Computed values

| compound | space group | system | functional | remark | result | experiment |
|---|---|---|---|---|---|---|
| ordered Sn₀.₇₅Si₀.₂₅ | Imm2, no. 44 | - | GFN1-xTB (tight binding) | - | volume 29.2 Å³/atom | - |
| C8H9NOS | P-1 | at 4.5 GPa | r²SCAN+rVV10 | doubtful | mean electron effective mass 2.82 m_e | - |
| Ta2VO6 | P42/mnm | - | PET-OMat-S (machine-learned potential) | not the ground state | elastic constant C44 60.79 GPa; Poisson's ratio (Hill average) 0.306; longitudinal speed of sound in a polycrystal 5.915 km/s; transverse speed of sound in a polycrystal 3.124 km/s; elastic Debye temperature 453.8 K | - |
| ZrMnIrGe | F4̄3m, no. 216 | - | MS2 | - | mean electron effective mass 2.38 m_e | - |
| SrNiPdAlSi | Pma2 | - | DFT-HSE06 | - | formation energy -0.64 eV/atom | - |
| Al₆PSb₅ | Pmmm, no. 47 | at 1.5 gigapascals | DFT-r2SCAN | - | volume 20.5 Å³/atom | - |
| Rb₂MoOCl₅ | I4mm, no. 107 | - | DFT-HSE06 | - | density 2.953 g/cm³; mean distance to the nearest neighbour 2.506 Å; lattice constant a 7.207 Å; lattice constant c 9.963 Å; mean distance from the Rb site to its 12 nearest neighbours 3.589 Å | - |
| TiRuAl₂ | F4̄3m, no. 216 | (111) biaxial strain, ε = +0.75% | DFT-r2SCAN | - | theoretical smallest direct gap 0.582 eV | - |
| MgLi₂SiTe₄ | I4̄2m, no. 121 | - | DFT-PBEsol | - | lattice constant a 6.176 Å; lattice constant c 12.47 Å; density 4.025 g/cm³; mean distance to the nearest neighbour 2.605 Å | - |
| titanium ditelluride (TiTe₂) | P6₃/mmc, no. 194 | - | r²SCAN+D3(BJ) | - | volume 27.8 Å³/atom | TiTe2 (P-3m1): volume 26.76 Å³/atom (diffraction) |
| La₂Ni₄CuSi₃ | P4̄m2, no. 115 | - | DFT-PBEsol | - | formation energy -0.68 eV/atom | - |
| ordered Sc₀.₂₅In₀.₂₅Al₀.₅N | P3m1, no. 156 | uniaxially strained by -3% along [0001], zero transverse strain | DFT-r2SCAN | - | theoretical smallest direct gap 2.337 eV | - |
| ordered CoIn₀.₁₂₅Ga₀.₁₂₅Al₀.₇₅ | Fmmm, no. 69 | - | MACE-MPA-0 (machine-learned potential) | - | formation energy -0.44 eV/atom | - |
| W₄GeC | P2/c, no. 13 | - | DFT-r2SCAN | - | formation energy 0.43 eV/atom | - |
| FeCo₆Sb | P4/mmm, no. 123 | - | DFT-PBEsol | - | net magnetic moment 1.24 μB/atom | - |
| ZrPtGe | Pnma, no. 62 | (001) biaxial strain, ε = +1% | LAK | - | theoretical band gap 0.00 eV | - |